Computed values

Within PBEsol, LaIn₂Al₂ [I4/mmm, tetragonal] is found to have a DOS within ~0.4 eV of E_F of 0.500 states/eV per atom and a maximum zone-centre phonon frequency ω_max of the modelled cell of 259.6 1/cm.
W₄NiGaC₂ [P-6m2, hexagonal] was studied in r2SCAN+rVV10 (remark: doubtful: the average over energy may be far from the value at the Fermi level itself, and can even change the other way), where its DOS within ~0.2 eV of E_F equals 0.638 states/eV per atom.
Within HSE06+D3, CO2 [P42/mnm] (at 4 GPa) (remark: without LO-TO splitting) is found to have a highest Γ-point phonon frequency of 2442 1/cm. In experiments on CO2 (alpha-CO2 (cubic), Pa-3), the highest zone-centre phonon is 2344 cm⁻¹ (film, 65 K, infrared transmission spectroscopy).
Within rVV10, W₄Se₃STe₄ [Pm, monoclinic] is found to have a bulk elastic modulus of 46 GPa.
Within PBEsol, TiPtPdZn [I-4m2, tetragonal] (with the lattice vectors of ScPtPdZn) is found to have a DOS within ~0.2 eV of E_F of 0.680 states/eV per atom, an average v_F of 1.941 10⁵ m/s, an isotropically averaged Drude plasma energy of 2.185 eV, an intraband plasma energy for polarisation parallel to the basal plane of 2.251 eV, a (ρλ)_avg over directions of 30.66 10⁻¹⁶ Ω m² and a (ρλ)_ab of 29.12 10⁻¹⁶ Ω m².
MgHgSi₂P₄ [I-4, tetragonal] was studied in PET-OMAD-S (machine-learned potential), where its elastic tensor component C44 equals 46.09 GPa, its Poisson's ratio ν_H in the Hill approximation equals 0.310, its polycrystalline longitudinal sound velocity equals 5.562 km/s, its polycrystalline shear wave velocity equals 2.919 km/s and its Debye temperature from elastic constants equals 353.6 K.
LaAgN [P4/nmm] was studied in optPBE-vdW, where its bulk elastic modulus equals 87 GPa.
K₄Cu₄SeS₃ [Imm2, orthorhombic] (+2.4% (010) biaxial strain, out-of-plane dimension fixed) was studied in PBEsol, where its total energy per atom referenced to zero strain equals 11.91 meV per atom and its average of the two in-plane principal stresses (tension taken as positive) equals 3.439 GPa.
Within HSE06, Ca₂Pt₂Ga [Immm, orthorhombic] (with the lattice vectors of Ca₂Pt₂Sn) is found to have a calculated electronic band gap of 0.0 eV.
Within BEEF-vdW, BaYSe2F [P4/mmm] (-3% biaxial strain in the (001) plane, other dimensions held) is found to have a total energy per atom referenced to zero strain of 24.44 meV per atom and an average of the two in-plane principal stresses (tension taken as positive) of -4.930 GPa.
Mg₂CuInSe₄ [I-42m, tetragonal] (with the lattice vectors of Mg₂CuGaSe₄) was studied in GW (G₀W₀@HSE06), where its calculated electronic band gap equals 2.2 eV.
Within PBEsol, K₅AgO₂Po [P4/mmm, tetragonal] is found to have an ε_s of 8.
Al2BAs3 [I-4m2] (-0.75% biaxial strain in the (001) plane) was studied in r²SCAN (remark: without LO-TO splitting), where its highest Γ-point phonon frequency equals 595 1/cm.
Within PBEsol, Ca₂SiTe₄ [I-42m, tetragonal] is found to have an electron effective mass of 0.62 m0.
Within SG4, Zn₂Ge₂Bi₃As [C2, monoclinic] is found to have a DOS within ~0.2 eV of E_F of 0.080 states/eV per atom.
LuInSe₂ [R-3m, rhombohedral] was studied in PBEsol, where its calculated density equals 7.082 g/cm³, its average nearest-neighbour interatomic distance equals 2.898 Å, its a-axis lattice constant equals 3.986 Å, its c equals 22.88 Å and its mean distance d_avg of the 6 nearest atoms from the Lu site equals 2.797 Å.